Computed values

Within BEEF-vdW, Hf₃NbMn₄ [Pmmm] (remark: doubtful: it includes the strain energy of another functional's geometry) is found to have an enthalpy of formation of -0.1 eV per atom.
PrNi₅ [P6/mmm] ((0001) biaxial strain, ε = +2.4%) was studied in PBEsol+SOC (remark: doubtful), where its magnetization M equals 0.0 μB per atom.
Within TASK, C₁₀H₄N₂S₂ [P1̄] is found to have a calculated smallest valence-to-conduction band gap at the same k-point of 2.505 eV.
Within HSE, Rh₃IrAl₄ [P4/mmm] ((110) biaxial strain, ε = -1%) is found to have an average DOS within approximately ±0.2 eV of the Fermi level of 0.165 states/eV per atom, an elastic strain energy of 3.664 meV atom⁻¹ and a half-trace of the in-plane stress tensor (compression negative) of -4.593 GPa.
Within r²SCAN, CaCdPH [P6₃mc] is found to have a cell volume per atom of 19 Å³ per atom.
WCrSe₆ [P4/nmm] was studied in GGA-PBEsol, where its average DOS within approximately ±0.4 eV of the Fermi level equals 0.805 states/eV per atom, its spin polarisation near the Fermi level equals 36.91 % and its largest local spin magnetic moment μ_spin equals 1.190 Bohr magnetons.
Within SevenNet-0 (machine-learned potential), L12 trinickel aluminide is found to have a bulk modulus of 171 GPa. When it is measured, the bulk modulus is 179 GPa (from single-crystal elastic moduli).
RhPd4Zn5 [P4/mmm] (+3% uniaxial strain along [001]) was studied in HSE, where its calculated Eg equals 0.0 eV.
YNi₂TaO₆ [R3] was studied in GGA-PBEsol (remark: doubtful), where its direction-averaged hole mass mh (harmonic mean) equals 3.382 mₑ.
V₃Co [Pm3̄n] (uniaxial strain ∥ [110]: +1%) was studied in HSE (remark: doubtful: the average over energy may be far from the value at the Fermi level itself, and can even change the other way), where its average DOS within approximately ±0.2 eV of the Fermi level equals 0.342 states/eV per atom.
Within GGA-PBEsol, MgZn₅ [P6̄2m] is found to have a calculated Eg of 0.0 eV. As measured, MgZn5 (phase not stated) has a band gap of 0 eV (metallic, no gap).
Within GGA-PBEsol, LiBGeO₄ [I4̄] ((110) biaxial strain, ε = +1%) is found to have a cell volume per atom of 10 Å³ per atom. Experimentally, unstrained LiBGeO4 (I-4) has a volume of 9.99 Å³/atom (diffraction).
Within GGA-PBEsol, RuAuF₆ [R3̄m] (remark: doubtful) is found to have an electron effective mass m* of 1.72 mₑ.
Sr₂BiI [Imma] was studied in GGA-PBEsol, where its polycrystalline shear modulus in the Voigt-Reuss-Hill approximation equals 15.15 GPa, its E_VRH equals 37.98 GPa, its maximum zone-centre phonon frequency ω_max of the modelled cell equals 137.3 cm^-1, its energy relative to the ordered R3̄m structure equals 24.99 meV atom⁻¹, its Poisson's ratio (Voigt–Reuss–Hill average) equals 0.253 and its polycrystalline P-wave velocity equals 2.891 km s⁻¹.
Within BEEF-vdW, HgZnSe2 [Cm] (+0.75% uniaxial strain along [11-20]) is found to have a cell volume per atom of 28 Å³ per atom.
NaSrGeNbO₆ [F4̄3m] was studied in mBJ (remark: doubtful), where its direction-averaged hole mass mh (harmonic mean) equals 1.579 mₑ.